HSE06 hybrid DFT gives monoclinic ordered In0.8Al0.2As0.4Sb0.6 [No. 8] a formation energy of -0.3 eV atom⁻¹.
HSE06 hybrid DFT predicts that cubic magnesium hexafluorozirconate [No. 225] has a mass per unit volume of 2.993 g/cc, a nearest-neighbor distance averaged over all atoms of 1.987 Å, a lattice parameter a of 7.987 Å and an average Zr-site bond length (6 nearest neighbors) of 2.010 Å.
DFT (PBEsol) predicts that tetragonal barium hafnium oxide Ba2HfO4 [No. 139] has a volume per atom of 16 Å3/atom.
PET-OMat-S (machine-learned potential) gives cubic Cd4S3O [No. 215] an arithmetic mean of the Voigt and Reuss shear moduli of 17.10 GPa, a polycrystalline Young's modulus (Hill) of 46.85 GPa, a highest zone-center phonon frequency of the computed cell of 343.1 cm^-1, a mixing enthalpy with respect to F-43m CdS and F-43m CdO of 41.02 meV/atom, a Voigt-Reuss-Hill Poisson ratio ν_VRH of 0.369 and a speed of sound (longitudinal, polycrystalline) of 4.088 km s⁻¹.
PET-OMAD-S (machine-learned potential) gives rhombohedral ruthenium monosilicide [No. 166] a speed of sound (longitudinal, polycrystalline) of 6.783 km s⁻¹, an aggregate shear-wave velocity VS of 3.610 km s⁻¹ and a θD from elastic constants of 520.1 K.
DFT (PBEsol) gives Ti2RhPtPb2 [P-6m2] (on the lattice of Ti2RhPtAl2) a nearest-neighbor distance averaged over all atoms of 2.550 Å and an average Pb-site bond length (11 nearest neighbors) of 2.731 Å.
DFT-LDA gives orthorhombic yttrium nickel boride YNiB2 [No. 38] a volume per atom of 13 Å3/atom.
DFT (PBEsol) gives rhombohedral cobalt molybdenum fluoride CoMoF6 [No. 148] (remark: not the ground state) a mass per unit volume of 4.045 g/cc, a nearest-neighbor distance averaged over all atoms of 1.955 Å and an average Mo-site bond length (6 nearest neighbors) of 1.947 Å.
HSE06 hybrid DFT gives HfTiGa2Sb2 [Imma] a DOS within ~0.4 eV of EF of 0.601 states/eV per atom, a highest zone-center phonon frequency of the computed cell of 229.2 cm^-1 and a mixing enthalpy with respect to P4/nmm TiGaSb and P4/nmm HfGaSb of 19.77 meV/atom.
r2SCAN+SOC predicts that tetragonal intermetallic NbZrCu2 [No. 99] has a DOS within ~0.2 eV of EF of 0.421 states/eV per atom and a mean carrier speed at the Fermi energy of 4.666 10⁵ m/s.
HISS gives wurtzite cadmium oxide a volume per atom of 16 Å3/atom. Experimentally, CdO (Fm-3m) has a volume of 12.94 Å³/atom (diffraction).
MACE-MPA-0 (machine-learned potential) gives ThCr2Si2-type SrCo2Si2 (remark: without LO-TO splitting) a maximum zone-center phonon frequency (no LO-TO splitting) of 326 cm^-1.
DFT (PBEsol) gives hexagonal intermetallic HfAgNiAl [No. 186] a formation energy of -0.4 eV atom⁻¹.
WC gives orthorhombic ordered Rb0.75K0.25I [No. 65] (ε_biax = -2% in the (001) plane) a volume per atom of 46 Å3/atom.
optB88-vdW predicts that trigonal tin silicide SnSi5 [No. 156] has a formation energy of 0.1 eV atom⁻¹.
DFT (PBEsol) predicts that tetragonal Sr2CaSbBrCl2 [No. 123] has an elastic stiffness c33 of 90.22 GPa, an elastic stiffness c44 of 13.12 GPa, a highest zone-center phonon frequency of the computed cell of 243.7 cm^-1, a Voigt-Reuss-Hill Poisson ratio ν_VRH of 0.242, a speed of sound (longitudinal, polycrystalline) of 4.039 km s⁻¹ and an aggregate shear-wave velocity VS of 2.357 km s⁻¹.
WC gives orthorhombic iron monoboride [No. 63] (ε_biax = -1.2% in the (001) plane) a DOS within ~0.2 eV of EF of 0.768 states/eV per atom, a mean carrier speed at the Fermi energy of 2.849 10⁵ m/s, a spin polarization P close to the Fermi level of -46.18 % and a maximum local spin moment of 1.448 μB. In experiments on unstrained FeB (Pnma), the ordered moment is 1.1 μB (for Fe, 4 K, magnetisation).
PET-OMat-S+D3(BJ) (machine-learned potential) gives chalcostibite copper antimony disulfide (ε_biax = +2.4% in the (100) plane) an average lattice thermal conductivity at 300 K of 2.508 W/mK and an orientation-averaged phonon thermal conductivity at 300 K for isotopically pure material of 2.515 W/mK. When unstrained CuSbS2 (Pnma) is measured, the thermal conductivity is 1.5 W/(m K) (300 K).
r2SCAN+rVV10 predicts that trigonal ordered Mg0.125Cd0.875S0.125Se0.875 [No. 156] has a volume per atom of 28 Å3/atom.
DFT (PBEsol) gives tetragonal ordered Hf0.75Zr0.25C [No. 123] a phonon contribution to the basal-plane electrical resistivity at 300 K of 15.42 μΩ cm, a phonon-limited resistivity along the c axis at 300 K of 14.93 μΩ cm, an electron-phonon coupling strength λ of 0.178 and an average distance an electron travels between collisions at 300 K of 22.22 nm.
DFT (PBEsol) gives K3BrI2 [P-3m1] a static relative permittivity of 5.
MS2 gives CuAgHgGeS4 [I-4] a volume per atom of 21 Å3/atom.
mBEEF gives trigonal calcium magnesium phosphide CaMg5P4 [No. 164] a formation energy of -0.9 eV atom⁻¹.
rev-vdW-DF2 predicts that γ-InSe [R3m] has a volume per atom of 30 Å3/atom.